First-principles data

crystal	space group	case	theory	V/N [A^3/atom]	experiment
CsVOBr₂Cl₂	No. 5	-	DFT-r2SCAN	30.4	-
Hf₂GaC	No. 160	-	DFT (LDA)	15.6	-
La₂AuAg₃	No. 25	-	PET-OMat-S (machine-learned potential)	24.9	-
MgCd₃TeS₃	No. 8	-	DFT-PBEsol	26.3	-
V₃P	No. 223	-	r²SCAN+SOC	12.2	-
NaGaGeO₄	No. 82	-	DFT (LDA)	13.5	-
MnAl	No. 221	biaxially strained by -0.8% in the (110) plane	MACE-MPA-0 (machine-learned potential)	12.9	-
ZnAs₂	No. 33	-	r²SCAN+rVV10	23.0	ZnAs2 (P21/c): volume 23.29 Å³/atom (diffraction)
PtRhCu₁₀	No. 12	-	HISS	12.4	-
Ba₂WO₅	No. 62	+1% strain applied along the [001] axis	DFT-PBEsol	15.0	-
FrRb₂Ag₃P₂	No. 166	-	MS2	29.3	-
VIr3	Pm-3m	at 6 GPa	DFT-PBEsol	13.5	VIr3 (Pm-3m) at ambient pressure: volume 13.85 Å³/atom (diffraction)
ZrNbAlC	P-3m1	-	DFT-r2SCAN	15.9	-
Sn₃Sb₂Se₆	No. 162	-	r²SCAN+rVV10	28.4	-
Ti3Zn2CuGa6	C2/m	-	r²SCAN+D3(BJ)-ATM	14.5	-
Hf₂CSn MAX phase	-	-	DFT-PBEsol	17.0	-
wurtzite ZnSe	-	+1% strain applied along the [1-100] axis	Stillinger-Weber (force field)	22.9	unstrained ZnSe (P63mc): volume 22.39 Å³/atom (diffraction)
MgZn3Se3Te	Amm2	+3% biaxial strain in the (001) plane	PET-OMAD-S (machine-learned potential)	25.2	-
InGa₄P₂As₃	No. 160	-	DFT-PBEsol	22.7	-
YMg₅Pd₃Zn₃	No. 44	-	DFT-PBEsol	17.2	-
MoW₂Rh₅	No. 38	-	MACE-MPA-0 (machine-learned potential)	14.6	-
YZrCo₃Al	No. 160	-	DFT-r2SCAN	15.0	-
Ge2Sn4SiC	Amm2	+1.6% uniaxial strain along [100]	MS0	25.2	-
WMoS3Se	P3m1	+1.2% uniaxial strain along [0001]	DFT (LDA)	17.7	-
Y2S2BrI	Pmm2	-	r²SCAN+D3(BJ)	31.7	-
NbRh	No. 10	at 12 gigapascals	PET-OMat-S (machine-learned potential)	15.2	NbRh (P4/mmm) at ambient pressure: volume 15.38 Å³/atom (diffraction)
MgCdO₂	No. 166	biaxially strained by +1% in the (0001) plane	MS2	11.3	-
ZnV2O6	Amm2	at 8 GPa	OFR2	13.3	ZnV2O6 (C2) at ambient pressure: volume 11.07 Å³/atom (diffraction)
In₂HfZn₃	No. 123	-	r²SCAN+SOC	19.0	-
YPtAuAg	No. 119	+1% strain applied along the [001] axis	DFT-HSE06	18.8	-
MgCd₂SeTe₂	No. 156	-	DFT-HSE06	32.4	-
ZrCuGaSn	P-1	-	MS-PBEl	17.7	-